PBE gives ordered LiAlSi₀.₅Ge₁.₅O₆ (space group P1, no. 1) an electron effective mass of 0.44 electron masses.

As measured, BN (cubic, F-43m) has an electron affinity of -0.3 eV. rev-vdW-DF2 predicts that a 2D slab of r-BN (space group R3m, no. 160) (2 layers) (remark: doubtful) has an electron affinity of 1.52 eV.

When GaAlO3 (alloy, R-3c) is measured, the band gap is 6.45 eV (film, XPS energy-loss onset). PBEsol gives GaAlO3 (space group Cc) a calculated smallest direct gap of 3.308 eV.

HSE06@PBE predicts that the (110) surface of Ca3BN3 (space group P4/mmm) (10.0 Å film) has a calculated band gap of 1.73 eV.

PET-OMat-S+D3(BJ) (machine-learned potential) gives a 2D slab of InS (space group R3m, no. 160) (4 layers) a cleavage energy of 0.32 J/m².

PBE predicts that the (110) alpha-WB surface (space group I4₁/amd, no. 141) (5.5 Å film) has a density of states within about 0.4 eV of the Fermi level of 0.434 states/eV per atom.

PBEsol predicts that neutral antisite Zn on the Te sublattice (Zn_Te) (site 1 of 3) in MgZn₅S₃Te₃ (space group Pm, no. 6) (24-atom cell, from the pure elements) has a formation energy of 3.09 eV.

PBE gives the (001) perovskite BaZrS₃ surface (space group Pnma, no. 62) (10.4 Å film) (remark: doubtful: it includes the strain energy of another functional's geometry) a surface energy of 0.52 J/m².

r2SCAN+rVV10 gives PAsO₄ (space group Pnma, no. 62) a calculated widest gap near the Fermi level of 5.436 eV and a calculated gap between filled and empty levels of 5.436 eV.

revPBE+D3(BJ) predicts that the (010) surface of LiAsSe2 (space group Cc) (8.1 Å film) (remark: doubtful: it includes the strain energy of another functional's geometry) has a surface energy of 0.54 J/m².

revPBE gives FeCoPtPdNi₈ (space group Pm, no. 6) a magnetic moment of 0.89 μB per atom.

SevenNet-0 (machine-learned potential) predicts that a neutral O interstitial defect (Oᵢ) in Te (space group Pm-3m, no. 221) (32-atom cell, from the pure elements) has a formation energy of -0.56 eV.

r²SCAN predicts that a N atom occupying an O lattice site (N_O) in calcite CaCO₃ (1 in 24) has a net spin moment of the cell of 1 μB.

PET-OMat-S (machine-learned potential) gives HgZn5Se6 (space group Pm) a shear modulus (Hill average) of 24.48 GPa, a Young's modulus (Hill average) of 63.60 GPa and a Poisson's ratio (Hill average) of 0.299.

PBEsol predicts that the neutral C self-interstitial (Cᵢ) in wurtzite SiC (36-atom cell, C-rich) has a formation energy of 6.62 eV.

PBE predicts that the (110) WGeSi surface (space group I4mm, no. 107) (13.9 Å film) has a work function of 4.33 eV.